rhombohedral Lu3PtTeI2 (space group R3m, #160)
functional: optB86b-vdW
net magnetization: 0.00 Bohr magnetons per atom

witherite (barium carbonate) (space group Pnma, #62)
functional: r2SCAN+rVV10
cell volume per atom: 14.9 Å3/atom
experiment: volume 15.23 Å³/atom (298 K, diffraction)

KSn2Cl5 (space group I4/mcm), In on Sn's site
functional: the study of a defect (r2SCAN+rVV10, against HSE06's band edges)
defect formation energy (DFE) with E_F at the center of the band gap, under defect-favoring growth conditions: 0.52 eV

(001) monoclinic CsPdPtS3 surface (space group C2/m, #12)
functional: r2SCAN+rVV10
valence band maximum below the vacuum level: 3.22 eV